Computed values

compound; space group; case; observed; method; remark; result
MgZrGe2O7; C2; -; -; r2SCAN+rVV10; -; "theoretical maximum gap around the Fermi energy 4.876 eV; theoretical E_LUMO − E_HOMO 4.876 eV"
Pb₇S₃Se₃Te; Cm; Pb-site Sn (site 2 of 7), 1 of 21 replaced; -; r2SCAN-L; -; "theoretical maximum gap around the Fermi energy 0.608 eV; theoretical E_LUMO − E_HOMO 0.608 eV"
Mg₂HgTe₃; Cc; -; -; HSE; -; "theoretical maximum gap around the Fermi energy 2.019 eV; theoretical E_LUMO − E_HOMO 2.019 eV"
ordered Rb₂K₀.₅Na₀.₅Sb; P-6m2; Sb-site Sn (next to 3 K and 8 Rb), 1 of 8 replaced; -; HSEsol; doubtful; theoretical maximum gap around the Fermi energy 0.229 eV
Sc₂CF₂; P-3m1; C-site Si, x_Si = 25%; -; HSE06+D3; -; "theoretical maximum gap around the Fermi energy 0.980 eV; theoretical E_LUMO − E_HOMO 0.980 eV"
BaCa₂MgSi₂O₈; P-3; Si-site Sb, 1 of 6 replaced; -; HSE; -; "theoretical maximum gap around the Fermi energy 2.224 eV; theoretical E_LUMO − E_HOMO 1.898 eV; total spin moment m_s of the cell 1 Bohr magnetons; largest on-site spin moment 0.256 Bohr magnetons"
SiO2; Pmma; neutral Si vacancy (site 1 of 2), 36-atom cell; undoped SiO2 (amorphous, fused silica): band gap = 8.9 eV; rSCAN; -; "theoretical maximum gap around the Fermi energy 4.029 eV; theoretical E_LUMO − E_HOMO 0.069 eV"
AgCd₂GaTe₄; I-42m; Ga-site Ge, 1 of 4 replaced; -; r²SCAN; -; "theoretical maximum gap around the Fermi energy 0.388 eV; theoretical E_LUMO − E_HOMO 0.000 eV"
BaInSnH; P3m1; In-site Ga, x_Ga = 11.1%; -; HSE; -; "theoretical maximum gap around the Fermi energy 0.782 eV; theoretical E_LUMO − E_HOMO 0.782 eV"
ZrCl2I2; P2/c; Br substituting for Cl, 1 in 12; -; HSE06+D3(BJ); -; "theoretical maximum gap around the Fermi energy 3.037 eV; theoretical E_LUMO − E_HOMO 3.037 eV"
Li₂HgBr₄; P-42m; neutral Br vacancy, 28 atoms per supercell; -; GGA-PBEsol; -; "theoretical maximum gap around the Fermi energy 1.501 eV; theoretical E_LUMO − E_HOMO 0.000 eV"
WSSe; -; W-site Sb (next to 4 S and 2 Se) in a sheet, x_Sb = 8.33%; -; HSE; -; "theoretical maximum gap around the Fermi energy 0.705 eV; theoretical E_LUMO − E_HOMO 0.000 eV"
In2Al2AsSb3; Pm; neutral As-on-Al antisite (next to 1 As and 3 Sb), 32-atom cell; -; HSE; -; "theoretical maximum gap around the Fermi energy 0.325 eV; theoretical E_LUMO − E_HOMO 0.325 eV"
silicon(II) sulfide; -; neutral S-on-Si antisite defect in a sheet, 48 atoms per supercell; -; HSEsol; -; "theoretical maximum gap around the Fermi energy 0.844 eV; theoretical E_LUMO − E_HOMO 0.000 eV"
Pb₄SnS₄Se; C2/m; neutral interstitial O atom, 30 atoms per supercell; -; HSE; doubtful: the cells may differ in a second way, such as a distortion that only some of them made, so their differences needn't come from the stated change; "theoretical maximum gap around the Fermi energy 0.625 eV; theoretical E_LUMO − E_HOMO 0.625 eV"
KCu2TaSe4; Pm; neutral O interstitial, 32-atom cell; -; DD-r2SCANH; -; "theoretical maximum gap around the Fermi energy 2.836 eV; theoretical E_LUMO − E_HOMO 2.836 eV"
yttrium oxyorthogermanate; C2/c; Ge-site Cu, 1 of 4 replaced; -; HSE; -; "theoretical maximum gap around the Fermi energy 3.357 eV; theoretical E_LUMO − E_HOMO 1.984 eV; total spin moment m_s of the cell 3 Bohr magnetons; largest on-site spin moment 1.045 Bohr magnetons"
BaMnO3; R3m; S substituting for O (site 3 of 3), 1 in 18; -; AK13; -; "theoretical maximum gap around the Fermi energy 1.474 eV; theoretical E_LUMO − E_HOMO 1.474 eV"
InAlPSb; Pmc21; Sn substituting for Sb, 1 in 8; -; HSE; -; "theoretical maximum gap around the Fermi energy 0.368 eV; theoretical E_LUMO − E_HOMO 0.000 eV"
NaZr₂VF₁₁; C2/m; -; -; r²SCAN; -; "theoretical maximum gap around the Fermi energy 5.276 eV; theoretical E_LUMO − E_HOMO 1.535 eV"
wolframite-type magnesium wolframate; -; Mg-site Cu, x_Cu = 25%; undoped MgWO4 (wolframite, monoclinic, P2/c): band gap = 4.06 eV; PBEsol+U; doubtful; theoretical maximum gap around the Fermi energy 1.482 eV
Ca₃NSb; P6₃/mmc; -; -; SCAN0; -; "theoretical maximum gap around the Fermi energy 2.048 eV; theoretical E_LUMO − E_HOMO 2.048 eV"
Mg₃Cd₄S₄Se₃; P1; -; -; HSE; -; "theoretical maximum gap around the Fermi energy 2.508 eV; theoretical E_LUMO − E_HOMO 2.508 eV"
PbSe2; I4/mcm; -; -; HSE; -; "theoretical maximum gap around the Fermi energy 0.269 eV; theoretical E_LUMO − E_HOMO 0.269 eV"